DFT results

PET-OMAD-S+D3(BJ) (machine-learned potential) predicts that monoclinic ordered KBr0.5I0.5 (C2/m) has a volume of 36.2 Å3/atom.

DFT (PBE) gives trigonal CoPd intermetallic (P-3m1) (3 + 3 superlattice) a volume of 13.3 Å3/atom.

PET-OMAD-S (machine-learned potential) gives monoclinic ordered In0.25Ga0.5Al0.25As0.5P0.5 (Pm) (2 + 2 superlattice) a volume of 22.8 Å3/atom.

r2SCAN meta-GGA predicts that hexagonal LaZn2 intermetallic (P6/mmm) has a volume of 22.9 Å3/atom. As measured, LaZn2 (Imma) has a volume of 23.00 Å³/atom (diffraction).

DFT (PBE) predicts that monoclinic AlGaNP (Pm) (3 + 3 superlattice) has a volume of 15.7 Å3/atom.

MACE-MPA-0 (machine-learned potential) gives rhombohedral ordered Hg0.5Zn0.5S (R3m) a volume of 23.5 Å3/atom.

DFT (PBEsol) gives tetragonal AgPb intermetallic (P4/mmm) (3 + 3 superlattice) a volume of 23.0 Å3/atom.

DFT (PBEsol) gives orthorhombic ordered In0.5Al0.5As (Pmc21) a volume of 25.3 Å3/atom.

PET-OMat-S (machine-learned potential) gives tetragonal ordered Hf0.5Zr0.5PdSn (P-4m2) (1 + 1 superlattice) a volume of 21.6 Å3/atom.

DFT (PBEsol) predicts that hexagonal CrMoN2 (chromium molybdenum nitride) (P63/mmc) has a volume of 8.8 Å3/atom.

PET-OMat-S (machine-learned potential) gives HfTiCN (C2/m) (1 + 1 superlattice) a volume of 11.1 Å3/atom.

DFT (PBEsol) gives cristobalite-type boron orthophosphate (I-4) a volume of 10.7 Å3/atom. In the lab, it shows a volume of 10.38 Å³/atom (diffraction).